How well do first-principles methods describe GdCo2Si2 (I4/mmm)?

Lattice constant a: calculated: DFT (PBE) 3.895 Å; DFT (PBEsol) 3.839 Å | experiment: 3.911 Å (tetragonal ThCr2Si2 type, powder X-ray diffraction)
Lattice constant c: calculated: DFT (PBEsol) 9.74 Å; DFT (PBE) 9.809 Å | experiment: 9.803 Å (tetragonal ThCr2Si2 type, powder X-ray diffraction)